DFT results

Calculations on RbCuCoF7 in P-1 with r²SCAN+U yield a largest local moment of 3.04 μB and a net magnetization of 0.17 T.
With r²SCAN+U, we obtain for rhombohedral NaPdCrF₆ in R3 a largest local moment of 2.41 μB, a net magnetization of 0.00 T and an E(lowest non-FM order) − E(FM) of -8 meV per magnetic atom.
With r²SCAN+U, we obtain for monoclinic LiNiVF₇ in C2 a largest local moment of 1.75 μB, a net magnetization of 0.00 T and an E(lowest non-FM order) − E(FM) of -5 meV per magnetic atom.
Calculations on triclinic K₂MnO₃ in P1̄ with r²SCAN+U yield a largest local moment of 2.64 μB, a net magnetization of 0.00 T and an E(lowest non-FM order) − E(FM) of -64.6 meV per magnetic atom.
Experiment gives Ba2Cu2CoO2S2 (I4/mmm) an ordered moment of 4.5 μB (for Co, 5 K, powder neutron diffraction). With r2SCAN, we obtain for tetragonal Ba₂Cu₂CoO₂S₂ in I4/mmm a largest local moment of 2.37 μB and a net magnetization of 0.00 T.
Calculations on NbMoCl6 in C2 with r²SCAN+U+rVV10 (remark: the magnetic order is undecided) yield a largest local moment of 2.04 μB and a net magnetization of 0.06 T.
Calculations on tetragonal LiSr₂H₄ in I4/mmm with r2SCAN yield a largest local moment of 0.09 μB, a net magnetization of 0.12 T, a magnitude of the spin polarization at the Fermi level of 92 % and an E(lowest non-FM order) − E(FM) of 47 meV per magnetic atom.
Calculations on monoclinic Ag₂NiF₆ in C2/m with r²SCAN+U (remark: the magnetic order is undecided) yield a largest local moment of 1.65 μB, a net magnetization of 0.00 T, a magnitude of the spin polarization at the Fermi level of 100 % and an E(lowest non-FM order) − E(FM) of 2 meV per magnetic atom.
Calculations on tetragonal KCo₂S₂ in I4/mmm with PBE yield a largest local moment of 0.83 μB, a net magnetization of 0.25 T, a magnitude of the spin polarization at the Fermi level of 49 % and an E(lowest non-FM order) − E(FM) of 7 meV per magnetic atom.
With r2SCAN, we obtain for monoclinic Li₅GdAg₄ in C2/m (remark: the magnetic order is undecided) a largest local moment of 7.25 μB, a net magnetization of 0.49 T and a magnitude of the spin polarization at the Fermi level of 9 %.
Calculations on monoclinic CsCuFeF₆ in C2/c with r²SCAN+U yield a largest local moment of 4.03 μB, a net magnetization of 0.00 T and an E(lowest non-FM order) − E(FM) of -38 meV per magnetic atom.
Calculations on monoclinic Mn₃O₅ in C2/c with r²SCAN+U+rVV10 yield a largest local moment of 3.32 μB, a net magnetization of 1.58 T, a magnitude of the spin polarization at the Fermi level of 100 % and an E(lowest non-FM order) − E(FM) of 27 meV per magnetic atom.